DFT results

Q: What does LDA give for Rb2SnH5F in I4mm?
A: The formation energy is -0.6 eV per atom.

Task: estimate the PBEsol result for NbVN2 in Fdd2.
Answer: formation energy -1.3 eV per atom

Q: What does SCAN give for Zr4SnS10 in C2/m (remark: doubtful: it includes the strain energy of another functional's geometry)?
A: The formation energy is -1.5 eV per atom.

Q: What does r²SCAN give for LuCu2As2 in P-3m1?
A: The formation energy is -0.7 eV per atom.

Q: What does LDA give for Ti3Ru4Ni2Al3 in P-3m1 (ordered P-3m1 structure with 67% unlike-atom pairs) (remark: doubtful: it includes the strain energy of another functional's geometry)?
A: The formation energy is -0.7 eV per atom.

Task: estimate the r²SCAN+rVV10 result for W2Ru2Cu3Ni in Cm (remark: doubtful: it includes the strain energy of another functional's geometry).
Answer: formation energy 0.2 eV per atom

Q: What does PBEsol give for ordered Hf0.25Ti0.75C in Pmmm?
A: The formation energy is -0.1 eV per atom.

Q: What does LAK give for PbCdF4 in P4/mmm (remark: doubtful: it includes the strain energy of another functional's geometry)?
A: The formation energy is -2.8 eV per atom.

Task: estimate the HSE06 result for Cs2LiFeCl6 in Fm-3m (remark: not the ground state; doubtful: it includes the strain energy of another functional's geometry).
Answer: formation energy -1.7 eV per atom

Task: estimate the RPA@r²SCAN result for CuIn2AlO5 in P3m1.
Answer: formation energy -1.6 eV per atom

Task: estimate the vdW-DF2 result for Y3BiO6 in R-3.
Answer: formation energy -3.3 eV per atom

Task: estimate the rVV10 result for C10H10AuN2Se8 in P-1.
Answer: formation energy 0.1 eV per atom

Q: What does r²SCAN+D3(BJ) give for LiAgGa2Se4 in I-4?
A: The formation energy is -0.8 eV per atom.

Task: estimate the LDA result for Nb2FeIr in P4/mmm (remark: doubtful: it includes the strain energy of another functional's geometry).
Answer: formation energy -0.2 eV per atom

Task: estimate the PBEsol result for In4Al3P5Bi2 in R3m.
Answer: formation energy -0.1 eV per atom

Q: What does r²SCAN give for SrMg2SnGe in I4mm?
A: The formation energy is -0.5 eV per atom.

Q: What does mBEEF give for Zn7Se6Te in R3m (remark: doubtful: it includes the strain energy of another functional's geometry)?
A: The formation energy is -0.7 eV per atom.

Task: estimate the PBEsol result for Cu2GeSSe2 in Cmc21.
Answer: formation energy -0.3 eV per atom

Task: estimate the WC result for CrTl in Fd-3m.
Answer: formation energy 0.7 eV per atom

Task: estimate the PET-OMat-S (machine-learned potential) result for FeTi2Si2 in P4/mbm.
Answer: formation energy -0.7 eV per atom

Task: estimate the r²SCAN result for Ag3Mn3VTe8 in R-3m.
Answer: formation energy -0.3 eV per atom

Task: estimate the PBEsol result for Pb6CdSe7 in I4/mmm.
Answer: formation energy -0.5 eV per atom

Q: What does r²SCAN-L give for TaZr2Ru4Ge2Si2 in Immm (remark: doubtful: it includes the strain energy of another functional's geometry)?
A: The formation energy is -0.5 eV per atom.

Q: What does MACE-MPA-0 (machine-learned potential) give for Mg2ZnHg3O6 in C2/m?
A: The formation energy is -1.4 eV per atom.

Task: estimate the HSE06 result for MgNi2B2 in I4/mmm.
Answer: formation energy -0.2 eV per atom

Task: estimate the rSCAN result for MnCr2GeSe6 in R3 (remark: doubtful: it includes the strain energy of another functional's geometry).
Answer: formation energy -0.6 eV per atom

Task: estimate the RPA@r²SCAN result for Ti6NiS2 in P-62m.
Answer: formation energy -0.8 eV per atom

Task: estimate the LAK result for Co5PtAl6 in Cmmm (remark: doubtful: it includes the strain energy of another functional's geometry).
Answer: formation energy -0.5 eV per atom

Q: What does MACE-MPA-0 (machine-learned potential) give for NaYbO2 in R-3m?
A: The formation energy is -2.2 eV per atom.

In experiments on LaSb (Fm-3m), the formation enthalpy is -261.1 kJ/mol, or -1.353 eV/atom (300 K, direct-reaction isoperibol calorimetry).
Task: estimate the PBEsol result for lanthanum antimonide (LaSb) in F-43m.
Answer: formation energy -0.6 eV per atom

Task: estimate the AM05 result for BaHSeBr in P63mc.
Answer: formation energy -1.5 eV per atom

Task: estimate the rev-vdW-DF2 result for ZrHf2Se4Te2 in P3m1.
Answer: formation energy -1.2 eV per atom